PBE run on Mg2Si in Fm-3m, +1.5% uniaxial strain along [001] finished: volume = 21.7 Å³ per atom [observed: unstrained Mg2Si (Fm-3m): volume 21.22 Å³/atom (diffraction)]
PET-OMAD-S (machine-learned potential) run on AlBN2 in #156 finished: volume = 8.2 Å³ per atom
GFN1-xTB (tight binding) run on C in R-3m, at 3 GPa finished: volume = 8.1 Å³ per atom [observed: C (Fd-3m) at ambient pressure: volume 5.67 Å³/atom (diffraction)]
WC run on common salt finished: volume = 22.3 Å³ per atom [observed: volume 22.43 Å³/atom (diffraction)]
r²SCAN run on ZrTaAl2 in P4/mmm finished: volume = 17.8 Å³ per atom
PBEsol run on SnSi5 in I-4m2, +1.5% biaxial strain in the (001) plane finished: volume = 22.5 Å³ per atom
r²SCAN run on AgAl4 in I4/mmm finished: volume = 16.2 Å³ per atom
GFN1-xTB (tight binding) run on B1 lead monoselenide, +4.5% uniaxial strain along [001] finished: volume = 27.1 Å³ per atom [observed: unstrained PbSe (Fm-3m): volume 28.71 Å³/atom (diffraction)]
PBE run on α-Sn in Fd-3m finished: volume = 36.5 Å³ per atom [observed: volume 34.19 Å³/atom (diffraction)]
PBE run on hcp metallic silver in #194, +1% biaxial strain in the (0001) plane finished: volume = 18.1 Å³ per atom [observed: unstrained Ag (P63/mmc): volume 17.81 Å³/atom (diffraction)]
r2SCAN+SOC run on cubic Laves phase SrPd2 finished: volume = 20.2 Å³ per atom [observed: volume 19.97 Å³/atom (diffraction)]
PET-OMAD-S (machine-learned potential) run on beta-cristobalite SiO2 in I-42d, -3% biaxial strain in the (110) plane finished: volume = 14.4 Å³ per atom [observed: unstrained SiO2 (P3221): volume 12.55 Å³/atom (diffraction)]
Stillinger-Weber (force field) run on wurtzite cadmium monosulfide in #186, at 1 GPa finished: volume = 24.4 Å³ per atom [observed: CdS (P63mc) at ambient pressure: volume 25.12 Å³/atom (diffraction)]
PET-OMat-S (machine-learned potential) run on hexagonal lanthanum sesquioxide finished: volume = 16.6 Å³ per atom [observed: La2O3 (Ia-3): volume 18.62 Å³/atom (diffraction)]
AM05 run on fluorite CdF2 in Fm-3m finished: volume = 13.3 Å³ per atom [observed: volume 13.03 Å³/atom (diffraction)]
PBE run on K3NaF4 in Pm-3m finished: volume = 18.5 Å³ per atom
PW91 run on BN in F-43m, at 12 GPa finished: volume = 5.8 Å³ per atom [observed: BN (F-43m) at ambient pressure: volume 5.91 Å³/atom (diffraction)]
PBE run on Ti2AlC MAX phase finished: volume = 14.0 Å³ per atom
PET-OMAD-S (machine-learned potential) run on calcium monoselenide in #194 finished: volume = 31.0 Å³ per atom
PET-MAD-S 1.6 (machine-learned potential) run on TiWIrAl in #216 finished: volume = 14.9 Å³ per atom
GFN1-xTB (tight binding) run on InAl2PAs2 in #156 finished: volume = 23.1 Å³ per atom
PBEsol+D3 run on beta-AgI in P63mc, at 1 GPa finished: volume = 31.5 Å³ per atom [observed: AgI (P63mc) at ambient pressure: volume 34.03 Å³/atom (diffraction)]
PBEsol run on L12 scandium trialuminide finished: volume = 16.8 Å³ per atom
r²SCAN run on zinc-blende GaP in F-43m, +0.5% biaxial strain in the (001) plane finished: volume = 20.4 Å³ per atom [observed: unstrained GaP (F-43m): volume 20.24 Å³/atom (diffraction)]
r²SCAN run on Li2CN2 in I4/mmm finished: volume = 11.6 Å³ per atom [observed: volume 11.78 Å³/atom (diffraction)]
GFN1-xTB (tight binding) run on wurtzite GaN in P63mc, -1.5% biaxial strain in the (0001) plane finished: volume = 12.7 Å³ per atom [observed: unstrained GaN (P63mc): volume 11.52 Å³/atom (diffraction)]
LDA run on Sc2BiSb in #123 finished: volume = 24.5 Å³ per atom
r²SCAN run on RbLuS2 in #166 finished: volume = 26.2 Å³ per atom [observed: volume 26.25 Å³/atom (293 K, diffraction)]
PBEsol run on Na2ClF in P4/mmm finished: volume = 18.1 Å³ per atom
PBEsol run on InZnSb in #129 finished: volume = 24.0 Å³ per atom
PBEsol run on InAl2NAs2 in #119 finished: volume = 19.0 Å³ per atom
r²SCAN run on wurtzite zinc monoselenide in #186 finished: volume = 22.8 Å³ per atom [observed: volume 22.39 Å³/atom (diffraction)]